Computed values

formula, symmetry, system, functional, result, measured
URu2Pt, "P4/mmm, no. 123", -, r2SCAN meta-GGA, formation enthalpy -0.56 eV/atom, -
Cu2Co3O8, C2/m, -, r2SCAN meta-GGA, maximum local magnetic moment 0.76 μB; Js 0.48 T; abs((N_↑ − N_↓)/(N_↑ + N_↓)) at EF 100 %; energy by which FM order is favored over the best competing order 8 meV per magnetic atom, -
EuZrS3, "Pnma, no. 62", -, r2SCAN meta-GGA, incompressibility 75 GPa, -
cubic Cs2CuSbCl6, -, -, r2SCAN+rVV10, calculated band gap 0.83 eV, "Cs2CuSbCl6 (double perovskite, Fm-3m): optical gap = 1.5 eV (film, 298 K, direct, UV-Vis Tauc plot)"
Cr3(BO3)2, "P2/m, no. 10", -, r2SCAN+U, net magnetic moment μ 0.00 μ_B/atom, -
Fe2O, "Pn-3m, no. 224", -, DFT (PBE), density 5.44 g cm⁻³; cohesive energy per atom 4.67 eV/atom; density of states at the Fermi energy 0.42 per eV per atom, -
CsScMo2O8, "P-3m1, no. 164", non-spin-polarized, r2SCAN meta-GGA, atomic volume 19.9 A^3/atom, -
MoP4, "C2/m, no. 12", -, r2SCAN meta-GGA, formation enthalpy -0.33 eV/atom, -
Bi4O5Se, "P-1, no. 2", -, DFT (PBEsol), formation enthalpy -1.10 eV/atom, -
K3Zn2GaSb3, "P31m, no. 157", -, r2SCAN+rVV10, density 4.06 g cm⁻³; energy relative to the most stable decomposition products 70 meV atom⁻¹; cohesive energy per atom 2.36 eV/atom; density of states at the Fermi energy 0.25 per eV per atom, -
Rb2Ni3Se4, "Fmmm, no. 69", -, r2SCAN+rVV10, formation enthalpy -0.75 eV/atom, -
NaNbF6, "Fm-3m, no. 225", -, r2SCAN+U, formation enthalpy -3.38 eV/atom, -
PbCrO3, "Pm-3m, no. 221", -, r2SCAN meta-GGA, maximum local magnetic moment 1.85 μB; Js 0.41 T; abs((N_↑ − N_↓)/(N_↑ + N_↓)) at EF 100 %; energy by which FM order is favored over the best competing order 7 meV per magnetic atom, "ordered moment = 1.9 μB (for Cr, neutron diffraction)"
LiTl2AlF6, "P4/mmm, no. 123", -, HSE06 hybrid DFT, "calculated smallest direct band-gap energy Eg,dir 5.06 eV", -
HfAuGa, "F-43m, no. 216", -, r2SCAN meta-GGA, calculated band gap 0.71 eV, -
Sc3AlC4, "Immm, no. 71", -, r2SCAN meta-GGA, atomic volume 11.6 A^3/atom, -
NaBaBi, "P-62m, no. 189", -, HSE06 hybrid DFT, formation enthalpy -0.92 eV/atom, -
Ca2ZrSi6, "P-3m1, no. 164", -, r2SCAN meta-GGA, density 3.22 g cm⁻³; energy relative to the most stable decomposition products 154 meV atom⁻¹; cohesive energy per atom 4.56 eV/atom; density of states at the Fermi energy 0.23 per eV per atom, -
K2NiPt2S4, "Fmmm, no. 69", -, HSE06 hybrid DFT, calculated band gap 1.83 eV, -
La5Bi3, P63/mcm, -, r2SCAN meta-GGA, net magnetic moment μ 0.21 μ_B/atom, -
CrMnAs, "R-3m, no. 166", -, r2SCANh, Eg (r2SCANh) 0.98 eV; minimum direct gap minus fundamental gap from r2SCANh 0.16 eV, -
chalcopyrite CuAlTe2, -, -, HSEsol, "calculated smallest direct band-gap energy Eg,dir 2.24 eV; density 5.35 g cm⁻³", "band gap = 2.06 eV, density = 5.5 g/cm³ (chalcopyrite)"
Fe3O2F5, C2221, -, r2SCAN+U, formation enthalpy -2.28 eV/atom, -
LaYOsIr3, R-3m, -, r2SCAN meta-GGA, formation enthalpy -0.63 eV/atom, -
Ba2LaSbO6, "C2/m, no. 12", -, r2SCAN meta-GGA, density 6.49 g cm⁻³; energy relative to the most stable decomposition products -91 meV atom⁻¹; cohesive energy per atom 5.62 eV/atom, -
NaAgF4, "I4/mcm, no. 140", -, r2SCAN+rVV10, G-modulus 25 GPa; modulus of elasticity in tension 64 GPa, -
LaBiO2Cl2, Imma, -, r2SCANh, formation enthalpy -2.49 eV/atom, -
Cd2P2Se6, R-3, -, r2SCAN+rVV10, atomic volume 24.8 A^3/atom, -
Y2Ta3Si2B2, "P2_1/c, no. 14", -, DFT (PBE), net magnetic moment μ 0.00 μ_B/atom, -
FeAlF5, "Immm, no. 71", -, DFT (PBE), formation enthalpy -2.81 eV/atom, -
Mo2ZnN, "P-3m1, no. 164", -, r2SCAN meta-GGA, density 8.92 g cm⁻³; cohesive energy per atom 4.60 eV/atom; density of states at the Fermi energy 0.49 per eV per atom, -
RbAgBr3, "I4/mmm, no. 139", -, HSEsol, formation enthalpy -0.95 eV/atom, -